Computed values

With HSE06 hybrid DFT, we obtain for a Pb-for-Sn substitution in As3Mg2PSn2 (space group C2, monoclinic) (site fraction 1/8) a calculated widest gap near the Fermi level of 1.256 eV and a calculated gap between filled and empty levels of 1.256 eV. With r2SCAN+D3(BJ), we obtain for a Cl-for-S substitution (site 1 of 3) in HfS3SeSn (space group P-1, triclinic) (site fraction 1/12) a calculated widest gap near the Fermi level of 0.610 eV and a calculated gap between filled and empty levels of 0.000 eV. Calculations on a neutral La antisite on the Au site in AuLaO3 (space group P21/m, monoclinic) (30-atom simulation cell) with HSE06 hybrid DFT yield a calculated widest gap near the Fermi level of 3.542 eV and a calculated gap between filled and empty levels of 3.542 eV. In the lab, Zn3WN4 (Pmn21) shows a band gap of 4.0 eV (powder, diffuse reflectance). With r2SCAN0, we obtain for Zn3WN4 (space group Pmn21) a calculated widest gap near the Fermi level of 4.923 eV and a calculated gap between filled and empty levels of 4.923 eV. Calculations on a Ge-for-As substitution in As2CuGa3Se2 (space group P-4m2, tetragonal) (site fraction 1/8) with HSE06 hybrid DFT yield a calculated widest gap near the Fermi level of 0.783 eV and a calculated gap between filled and empty levels of 0.000 eV. Calculations on a Ni-for-C substitution (2-fold site) in alpha-C3Mg2 (site fraction 1/24) with HSE06 hybrid DFT yield a calculated widest gap near the Fermi level of 1.092 eV and a calculated gap between filled and empty levels of 1.006 eV. Calculations on La substituting for Ba in BaCuSi2P3 (space group P21/m) (1 in 6) with PBEsol+D3(BJ) yield a calculated widest gap near the Fermi level of 0.237 eV and a calculated gap between filled and empty levels of 0.000 eV. With RS-DDH, we obtain for a P-for-Ge substitution in scheelite-type GeO4Zr (site fraction 1/10) a calculated widest gap near the Fermi level of 4.007 eV, a calculated gap between filled and empty levels of 1.517 eV, a net spin moment of the cell of 1 μB and a largest spin moment on one atom of 0.215 μB. Calculations on the neutral Zn vacancy (next to 3 S and 1 Se) in Be2S3Se2Zn3 (space group R3m, rhombohedral) (70-atom simulation cell) with r2SCAN meta-GGA (remark: doubtful: the moment doesn't fit the electron count, so bands are partly filled on this k-mesh) yield a calculated widest gap near the Fermi level of 2.739 eV and a calculated gap between filled and empty levels of 0.000 eV. Calculations on the neutral Zn vacancy in O7Si3Zn (space group Cc, monoclinic) (44-atom simulation cell) with r2SCAN+rVV10 yield a calculated widest gap near the Fermi level of 4.007 eV and a calculated gap between filled and empty levels of 0.000 eV. When AgAlO2 (Pna21) is measured, the band gap is 2.83 eV. With N12, we obtain for β-AgAlO2 a calculated widest gap near the Fermi level of 1.145 eV and a calculated gap between filled and empty levels of 1.145 eV. With r2SCAN0, we obtain for MgO6V2 (space group C2/m, monoclinic) a calculated widest gap near the Fermi level of 5.204 eV and a calculated gap between filled and empty levels of 5.204 eV.